When MnCo₃Se₄ (space group P4̄3m) is calculated with HSE06 hybrid DFT, the largest local spin magnetic moment μ_spin is 4.376 μ_B.

We ran r2SCAN+rVV10 on a nanosheet of matlockite-type PbFI (1 layer) and found that its calculated Eg^dir is 3.127 eV.

We ran PET-MAD-S 1.6 (machine-learned potential) on Zn₆S₂TeSe₃ (space group P1) and found that its speed of sound (shear waves, polycrystal) is 2.438 km/s and its elastic-constant Debye temperature TD is 286.8 K.

When a Tl_In center (4-fold site) in orthorhombic Ba₂In₂O₅ (25% Tl) is calculated with r2SCANh, the calculated maximum bandgap in the neighbourhood of the Fermi energy is 1.770 eV and the calculated HOMO-LUMO gap is 1.770 eV. In experiments on Ba2In2O5 (Ima2), the optical gap is 2.94 eV (at an unstated temperature, by diffuse reflectance spectroscopy, on a polycrystal).

We ran HSE06 hybrid DFT on the (11-20) surface of HgZn4Se2Te3 (space group R3m) (8.5 Å film) and found that its calculated VBM–CBM gap is 2.20 eV.

When Pd₈AuIn₂ (space group Immm) is calculated with GGA-PBEsol, the formation energy from the elements is -0.26 eV/atom.

We ran HSE06 hybrid DFT on ordered Mg₂.₅Zn₀.₅In (space group C2/m) and found that its DOS within ~0.4 eV of EF is 0.333 states/eV per atom.

When a Zn_Al center in Nb₄Al₃ (space group Cmmm) (1 in 12) is calculated with HSE06 hybrid DFT, the DOS within ~0.4 eV of EF is 0.588 states/eV per atom.

We ran GGA-PBEsol on a (101)-oriented Rb₂OsO₄ surface (space group I4̄2m) (10.2 Å film) and found that its calculated Eg^dir is 1.357 eV.

We ran GGA-PBEsol on a (100)-oriented Pb₂CdSeTe₂ surface (space group Imm2) (8.7 Å film) and found that its valence band maximum below the vacuum level is 4.62 eV.

When a neutral V_Sc center (next to 8 Au) in Sc₄PtAu₃ (space group Pmmm) (32-atom cell, from the pure elements) is calculated with BEEF-vdW (remark: doubtful: it includes the strain energy of another functional's geometry), the formation enthalpy is 1.87 eV.

We ran r2SCAN meta-GGA on a Nb_Ta center in HfTaVSi₆ (space group P2) (1 in 4) and found that its substitution energy E_sub is -0.20 eV.